Q: What does r²SCAN give for neutral V_Fe in FePt2 (I4/mmm)?
A: The ΔM_tot per vacancy is -3.21 Bohr magnetons.

Task: estimate the r²SCAN result for Y16CoSi31 (Fmm2).
Answer: magnetic moment 0.00 μB per atom

Task: estimate the r²SCAN result for neutral V_Se in Sc4AsSe4 (I4/m).
Answer: ΔM_tot per vacancy 0.00 Bohr magnetons

Q: What does r²SCAN+rVV10 give for Pr2CoN3 (Immm)?
A: The mean atomic volume is 14.2 A^3/atom.

Task: estimate the r²SCAN+rVV10 result for Sr2Zn2I (R-3m).
Answer: ΔEf -0.80 eV atom⁻¹

Q: What does r²SCAN give for CrP (Pnma)?
A: The magnetic moment is 0.00 μB per atom.

Q: What does r²SCAN give for the (114) surface of Ti5Al11 (P4mm)?
A: The r2SCAN molecular adsorption energy of N2 is -1.62 eV.

Task: estimate the r²SCAN+rVV10 result for CuAl31Bi16P16 (C2).
Answer: ρ_calc 4.87 g/cm³, ΔE vs. competing phases 103 meV per atom and cohesive energy of the solid 3.67 eV atom⁻¹

Q: What does BEEF-vdW, on RPBE's structures give for YMnB (0 1 0) (Cmcm) (slab: large)?
A: The E_ads(O) from BEEF-vdW is -3.27 eV.

Task: estimate the r²SCAN result for Y2TiN3 (P-3m1).
Answer: elongation of the equilibrium crystal shape 1.01, ECS flatness 1, area fraction of the dominant facet family in the Wulff shape 100 %, Wulff-shape surface energy Σγ_hkl A_hkl/ΣA_hkl 1.05 J/m2, formation energy of a 5 nm nanoparticle -1.711 eV atom⁻¹ and sphericity of the Wulff shape 0.81

Q: What does r²SCAN give for Y2C2S (C2/c)?
A: The ρ_calc is 4.51 g/cm³, the ΔE vs. competing phases is 49 meV per atom, the cohesive energy of the solid is 6.47 eV atom⁻¹ and the DOS at EF is 0.25 per eV per atom.

Task: estimate the r²SCAN result for Ta7Nb5 (1 3 1) (Cmmm) (remark: on the Ta2Nb side of (131), next to Nb and Ta).
Answer: ΔE‡_diss(H2O*, r²SCAN) 0.24 eV, r2SCAN transition-state energy for H2O dissociation -0.752 eV and adsorption energy ΔE_ads of H2O dissociated into neighboring fragments, calculated with r2SCAN -2.62 eV

Q: What does r²SCAN give for HfSi2 (Fddd)?
A: The mean atomic volume is 16.0 A^3/atom.
In experiments on HfSi2 (Cmcm), the volume is 16.23 Å³/atom (diffraction).

Task: estimate the r²SCAN+rVV10 result for Cd4Te2SeS (1 0 2) (I-42m).
Answer: valence band maximum below the vacuum level 5.75 eV

Task: estimate the r²SCAN result for Ba2Nb15O32 (0001) (R-3).
Answer: fluorine adsorption energy calculated with the r²SCAN functional -2.843 eV

Task: estimate the r²SCAN+U result for PrMoO4 (C2/c) (remark: 4f moments left out).
Answer: magnetic moment 0.00 μB per atom

Q: What does r²SCAN give for Rh2CuZn3 (0 1 0) (Cmmm)?
A: The r2SCAN molecular adsorption energy of CH4 is -0.08 eV.

Task: estimate the r²SCAN result for Y7Te2 (1 0 0) (Pnma).
Answer: r2SCAN molecular adsorption energy of CH4 -0.13 eV

Task: estimate the r²SCAN+rVV10 result for HgP (C2/m).
Answer: theoretical bandgap energy 0.18 eV

Q: What does r²SCAN+rVV10 give for ZnC4H2O4·2H2O (Cc)?
A: The ΔEf is -0.91 eV atom⁻¹.

Task: estimate the HSE result for TlAg16Al7B8O32 (I-4).
Answer: magnetic moment 0.00 μB per atom

Task: estimate the an optimally tuned hybrid (PBE-based) result for HgSb2O6 (P-31m).
Answer: tuned short-range exact-exchange admixture 24.0 % and spatial spread of the Wannier orbital on which the hybrid functional is tuned 0.88 Å²

Task: estimate the r²SCAN result for Nb3VSe6 (P6322).
Answer: incompressibility 81 GPa

Task: estimate the a search for surface states (r²SCAN) result for Sc2TeSe2 (Fddd) (remark: may differ on a face or cut of like energy; a narrow gap among heavy atoms, without spin-orbit coupling).
Answer: theoretical surface electronic gap from a semilocal exchange-correlation functional 0.44 eV